DFT results

According to DFT (PBEsol), the point defect Cd<sub>In</sub> (site 1 of 2) in InGaAlN<sub>3</sub> [P3m1, No. 156] (1 in 6) has an a-axis length of 3.251 Å, a c-axis lattice parameter of 16.15 Å, an average bond length at the dopant site (4 nearest neighbors) of 2.177 Å and an atomic volume change ΔΩ/Ω<sub>0</sub> of -0.297 %.
At the DFT (PBEsol) level, Ga<sub>5</sub>AlN<sub>6</sub> [Cm, No. 8] shows an a-axis length of 11.68 Å, a unit cell dimension b of 3.170 Å, a c-axis lattice parameter of 7.529 Å, a ρ<sub>calc</sub> of 5.674 g cm⁻³, a mean nearest-neighbour distance of 1.927 Å and a β (conventional cell) of 105.2 °.
According to DFT (PBEsol), Cu2ZnHfS4 [I-4] has an a-axis length of 5.334 Å and a c-axis lattice parameter of 10.81 Å.
At the DFT (PBE) level, a sheet of Bi3SbS6 shows an a-axis length of 3.997 Å, a unit cell dimension b of 10.64 Å and a thickness excluding van der Waals radii of 5.400 Å.
According to DFT (PBE), In substituting for Ge in half-Heusler TiPtGe [F-43m] (1 in 8) has an a-axis length of 6.022 Å, an average bond length at the dopant site (4 nearest neighbors) of 2.678 Å and an atomic volume change ΔΩ/Ω<sub>0</sub> of 1.726 %.
According to DFT (PBE), the point defect P<sub>Si</sub> (site 3 of 4) in SnGe<sub>2</sub>Si<sub>2</sub> [Cm, No. 8] (1 in 12) has an a-axis length of 7.186 Å, a unit cell dimension b of 4.139 Å, a c-axis lattice parameter of 16.88 Å, an average bond length at the dopant site (4 nearest neighbors) of 2.559 Å and an atomic volume change ΔΩ/Ω<sub>0</sub> of 0.260 %.
At the DFT (PBE) level, GeSiS4 [I-4] shows an a-axis length of 5.728 Å and a c-axis lattice parameter of 8.905 Å.
At the DFT (r2SCAN) level, SnGe<sub>2</sub>Si<sub>3</sub>N<sub>8</sub> [C2, No. 5] shows an a-axis length of 9.475 Å, a unit cell dimension b of 6.794 Å and a c-axis lattice parameter of 6.642 Å.
According to PBE+D3(BJ), LuNbSe6 [Pm] has an a-axis length of 5.285 Å, a unit cell dimension b of 3.571 Å, a c-axis lattice parameter of 9.476 Å, a ρ<sub>calc</sub> of 6.924 g cm⁻³, a mean nearest-neighbour distance of 2.597 Å and a β (conventional cell) of 95.81 °.
According to DFT (PBEsol), chalcopyrite MgSiN<sub>2</sub> has an a-axis length of 4.611 Å and a c-axis lattice parameter of 7.995 Å.
According to DFT (PBE), a 2D sheet of Bi<sub>2</sub>Sb<sub>2</sub>Se<sub>3</sub>Te<sub>3</sub> has an a-axis length of 4.242 Å, a unit cell dimension b of 7.370 Å and a thickness excluding van der Waals radii of 7.386 Å.
At the DFT (PBE) level, the point defect Au<sub>Cd</sub> (site 1 of 5) in Cd<sub>5</sub>ZnSSe<sub>5</sub> [Cm, No. 8] (20% Au) shows an a-axis length of 22.37 Å, a unit cell dimension b of 4.232 Å, a c-axis lattice parameter of 7.388 Å, an average bond length at the dopant site (4 nearest neighbors) of 2.596 Å and an atomic volume change ΔΩ/Ω<sub>0</sub> of -2.106 %.
According to DFT (PBE), SnGe5Si2 [P3m1] has an a-axis length of 4.099 Å and a c-axis lattice parameter of 13.44 Å.
At the DFT (PBE) level, NbSiC<sub>2</sub> [P3m1, No. 156] shows an a-axis length of 3.218 Å, a c-axis lattice parameter of 5.549 Å, a ρ<sub>calc</sub> of 4.838 g cm⁻³, a mean nearest-neighbour distance of 1.966 Å and a closest atom–atom distance of 1.931 Å.
Experiment gives InF3 (R-3c) a = 5.41, c = 14.377 Å (diffraction). At the DFT (PBE) level, InF<sub>3</sub> [R-3c, No. 167] (remark: doubtful) shows an a-axis length of 5.589 Å.
According to DFT (PBE), TlInP<sub>2</sub> [Cm, No. 8] (under -2% of biaxial strain in the (11-20) plane ({110} on the underlying cubic axes)) has an a-axis length of 7.245 Å, a unit cell dimension b of 4.328 Å and a c-axis lattice parameter of 7.243 Å.
According to r2SCAN+rVV10, Cr substituting for Mo in NbMoS2Se2 [P-6m2] (1 in 4) has an a-axis length of 3.316 Å, a c-axis lattice parameter of 12.56 Å, an average bond length at the dopant site (6 nearest neighbors) of 2.456 Å and an atomic volume change ΔΩ/Ω<sub>0</sub> of -0.913 %.
According to DFT (PBEsol), Sn<sub>2</sub>SeTe [R-3m, No. 166] has an a-axis length of 4.325 Å and a c-axis lattice parameter of 21.09 Å.
At the DFT (PBEsol) level, the point defect Cr<sub>Mo</sub> (4-fold site) in Mo<sub>5</sub>B<sub>2</sub>Si [I4/mcm, No. 140] (5% Cr) shows an a-axis length of 5.968 Å, a c-axis lattice parameter of 11.01 Å, an average bond length at the dopant site (4 nearest neighbors) of 2.326 Å and an atomic volume change ΔΩ/Ω<sub>0</sub> of -1.075 %.
At the DFT (PBE) level, the point defect Nb<sub>Ta</sub> in TaMo<sub>2</sub>N<sub>3</sub> [Pmm2, No. 25] (12.5% Nb) shows an a-axis length of 2.903 Å, a unit cell dimension b of 8.599 Å, a c-axis lattice parameter of 5.029 Å, an average bond length at the dopant site (6 nearest neighbors) of 2.211 Å and an atomic volume change ΔΩ/Ω<sub>0</sub> of -0.050 %.
At the DFT (PBEsol) level, the point defect Sr<sub>K</sub> (20-fold site) in glaserite K<sub>3</sub>NaS<sub>2</sub>O<sub>8</sub> (1 in 9) shows an a-axis length of 5.725 Å, a c-axis lattice parameter of 7.364 Å, an average distance from the impurity site to its closest neighbour of 2.447 Å and an atomic volume change ΔΩ/Ω<sub>0</sub> of 3.033 %.
According to DFT (PBEsol), PdNiSi<sub>4</sub> [R-3m, No. 166] has an a-axis length of 3.932 Å, a c-axis lattice parameter of 19.48 Å, a ρ<sub>calc</sub> of 5.299 g cm⁻³, a mean nearest-neighbour distance of 2.365 Å and a closest atom–atom distance of 2.320 Å.
According to DFT (PBEsol), the point defect Zn<sub>Cd</sub> (site 3 of 6) in Cd<sub>6</sub>S<sub>3</sub>SeTe<sub>2</sub> [P3m1, No. 156] (1 in 18) has an a-axis length of 4.285 Å, a c-axis lattice parameter of 21.10 Å, an average bond length at the dopant site (4 nearest neighbors) of 2.473 Å and an atomic volume change ΔΩ/Ω<sub>0</sub> of -1.259 %.
At the DFT (r2SCAN) level, Ga substituting for Cd (site 4 of 4) in Cd4Zn4Se3Te5 [Pm] (12.5% Ga) shows an a-axis length of 7.616 Å, a unit cell dimension b of 4.339 Å, a c-axis lattice parameter of 14.40 Å, an average bond length at the dopant site (4 nearest neighbors) of 2.739 Å and an atomic volume change ΔΩ/Ω<sub>0</sub> of -0.243 %.
According to PBE+D3(BJ), Sb substituting for S (site 4 of 4) in WMoS2Te2 [Pm] (25% Sb) has an a-axis length of 6.265 Å, a unit cell dimension b of 3.267 Å, an average bond length at the dopant site (3 nearest neighbors) of 2.729 Å and an atomic volume change ΔΩ/Ω<sub>0</sub> of 1.210 %.
At the DFT (PBEsol) level, the point defect P<sub>S</sub> (site 1 of 2) in Zn<sub>3</sub>S<sub>2</sub>Se [P2<sub>1</sub>, No. 4] (1 in 8) shows an a-axis length of 5.404 Å, a unit cell dimension b of 5.410 Å, a c-axis lattice parameter of 8.743 Å, an average bond length at the dopant site (4 nearest neighbors) of 2.307 Å and an atomic volume change ΔΩ/Ω<sub>0</sub> of 0.061 %.
At the DFT (PBE) level, Ba<sub>2</sub>FeNbO<sub>6</sub> [Amm2, No. 38] (remark: not the ground state) shows an a-axis length of 8.424 Å, a unit cell dimension b of 5.708 Å and a c-axis lattice parameter of 5.711 Å.
According to DFT (r2SCAN), Li substituting for Zn in ZnSiN2 [R-3m] (1 in 7) has an a-axis length of 2.817 Å, a c-axis lattice parameter of 14.79 Å, an average bond length at the dopant site (6 nearest neighbors) of 2.204 Å and an atomic volume change ΔΩ/Ω<sub>0</sub> of -1.073 %.
When LaP (Fm-3m) is measured, a = 6.025 Å (NaCl type) and the density is 5.18 g/cm³ (cubic). At the DFT (PBE) level, rock-salt LaP [Fm-3m, No. 225] shows an a-axis length of 6.049 Å, a ρ<sub>calc</sub> of 5.097 g cm⁻³, a mean nearest-neighbour distance of 3.025 Å and a mean P–neighbor distance (6 nearest neighbors) of 3.025 Å.
According to rev-vdW-DF2, GeScSbTe<sub>4</sub> [R3m, No. 160] has an a-axis length of 4.212 Å, a c-axis lattice parameter of 41.48 Å, a ρ<sub>calc</sub> of 5.860 g cm⁻³, a mean nearest-neighbour distance of 2.897 Å and a mean Sc–neighbor distance (6 nearest neighbors) of 2.947 Å.
According to DFT (PBEsol), Mg<sub>3</sub>STe<sub>2</sub> [P3m1, No. 156] has an a-axis length of 4.353 Å, a c-axis lattice parameter of 10.76 Å, a ρ<sub>calc</sub> of 3.386 g cm⁻³, a mean nearest-neighbour distance of 2.611 Å and a closest atom–atom distance of 2.439 Å.
According to r2SCAN+D3(BJ), Cl substituting for S in Hf2SSe2Te [P3m1] (11.1% Cl) has an a-axis length of 3.755 Å, a c-axis lattice parameter of 12.60 Å, an average bond length at the dopant site (3 nearest neighbors) of 2.722 Å and an atomic volume change ΔΩ/Ω<sub>0</sub> of -0.105 %.